DFT results

When Nb2Sn3S7Se3 (space group Cm) is calculated with r²SCAN+D3(BJ), the cell volume per atom is 23.6 A^3/atom.
When Ta3NbRu12 (space group Im-3m) is calculated with PBEsol, the cell volume per atom is 14.3 A^3/atom.
We ran HSE06 on Ga5PAs3Sb (space group Cm) and found that its cell volume per atom is 23.5 A^3/atom.
When delafossite CuAlO2 (space group R-3m) is calculated with MACE-MPA-0 (machine-learned potential), the cell volume per atom is 10.3 A^3/atom. In experiments on CuAlO2 (R-3m), the volume is 10.04 Å³/atom (diffraction).